## 1T-TaTe₂ (P3̄m1)
r²SCAN+rVV10 results
calculated electronic band gap: 0.0 eV
experimental value: TaTe2 (C2/m): band gap = 0 eV (metallic, no gap)

## Ge₂PbC₃ (P3m1), -2.25% strain applied along the [0001] axis
r²SCAN results
calculated electronic band gap: 0.0 eV

## ZrTaC₂ (R3̄m), +4.5% shear deformation between [11̄00] and [0001]
LDA results
calculated electronic band gap: 0.0 eV

## Al₄TeSeS₂ (P3m1)
HSE06+D3(BJ) results
calculated electronic band gap: 1.0 eV

## Ba₂SnGeS₄, two-dimensional crystal
PBEsol results
calculated electronic band gap: 0.5 eV

## KSnP (P6₃mc)
PBEsol results
calculated electronic band gap: 0.9 eV

## ordered GaSe₀.₅S₀.₅ (P6̄m2)
GW (G0W0 from PBE) results
calculated electronic band gap: 2.0 eV

## ordered Ge₁.₅Si₁.₅N₄ (C2)
HSE06@PBE results
calculated electronic band gap: 4.5 eV

## WMoS₃Se (P3m1), -1.5% strain applied along the [0001] axis
HSE06@PBE results
calculated electronic band gap: 1.1 eV

## BiCl₃, two-dimensional crystal, in-plane uniaxial ε = +1.6%, ⊥ shortest lattice translation, other dimensions kept constant
HSE06 results
calculated electronic band gap: 4.2 eV

## ZrW3Si2Ge2 (Pmm2)
optB88-vdW results
calculated electronic band gap: 0.0 eV

## cubic RbSnI₃
B3LYP results
calculated electronic band gap: 1.5 eV

## ordered GaP₀.₅As₀.₅ (P3m1), +3% (0001) biaxial strain, out-of-plane dimension fixed
WC results
calculated electronic band gap: 0.4 eV
experimental value: unstrained GaP0.5As0.5 (alloy, F-43m): band gap = 2.05 eV

## Ta₄WMo₃N₈ (C2/m), (010) biaxial strain, ε = +2.25%
r²SCAN+rVV10 results
calculated electronic band gap: 0.0 eV

## ordered Sn₀.₆₂₅Si₀.₃₇₅ (Cm), +0.75% shear deformation between [010] and [001]
r²SCAN results
calculated electronic band gap: 0.0 eV

## Hf₄Ti₄Si₅ (Cmmm), (001) biaxial strain, ε = -1.5%
WC results
calculated electronic band gap: 0.0 eV

## W₂GeSiO₈ (Pmmm), +6.75% shear deformation between [001] and [100]
PW91 results
calculated electronic band gap: 0.0 eV

## GeBi₂Sb₂Te₇ (P3m1), +1.5% shear deformation between [11̄00] and [0001]
HSE06@PBE results
remark: doubtful: the step to a band edge, which was taken from another method's bands, may not hold here
calculated electronic band gap: 0.5 eV

## YTaO₄ (P4/nbm)
PBEsol results
calculated electronic band gap: 4.2 eV
experimental value: YTaO4 (P2/c): optical gap = 5.1 eV (at an unstated temperature, from absorption and luminescence, on a powder)

## Ag₃AuCl₄ (P4̄3m)
B3LYP results
calculated electronic band gap: 2.0 eV

## CuI (P3m1)
PBE+D3 results
calculated electronic band gap: 1.8 eV
experimental value: CuI (F-43m): band gap = 2.95 eV

## SnGe₂Si₃N₈ (Pm), -1% strain applied along the [100] axis
HSE06@PBE results
calculated electronic band gap: 4.0 eV

## InAl₂As₂Sb (Imm2), -2% strain applied along the [001] axis
HSE06 results
calculated electronic band gap: 1.1 eV

## Ba2ZrTiO6 (P4/mmm), -1.5% uniaxial strain along [110]
PBEsol results
calculated electronic band gap: 1.8 eV
experimental value: unstrained Ba2ZrTiO6 (alloy, Pm-3m): band gap = 3.3 eV (diffuse reflectance)

## ZrSF₂ (P4/mmm)
WC results
calculated electronic band gap: 1.2 eV

## ordered Sn₀.₅Ge₀.₅O₂ (Cmmm)
PBE0@PBE results
calculated electronic band gap: 3.1 eV

## Na2FBr (Pmmn), on the lattice of Ag2FBr
PBE results
calculated electronic band gap: 3.8 eV

## ordered Sn₀.₅Ge₀.₅Te (Pmn2₁), +1.6% (010) biaxial strain, out-of-plane dimension fixed
rVV10 results
calculated electronic band gap: 0.4 eV

## SiGeC14 (Imm2), +3% biaxial strain in the (001) plane, other dimensions held
GFN1-xTB (tight binding) results
calculated electronic band gap: 2.6 eV

## tetragonal ZrOS (P4/nmm), (001) biaxial strain, ε = -1.5%
PBEsol results
calculated electronic band gap: 0.6 eV

## SrAl₄O₇ (C2/c), -1.2% strain applied along the [100] axis
rSCAN results
calculated electronic band gap: 4.5 eV
experimental value: SrAl4O7 (C2/c): optical gap = 5.11 eV (powder, doped with 15% Dy3+, combustion synthesis, UV absorption)

## PdSn (Pnma), (100) biaxial strain, ε = -1%
PBEsol results
calculated electronic band gap: 0.0 eV
experimental value: unstrained PdSn (B31, Pnma): band gap = 0 eV (a metal, no gap)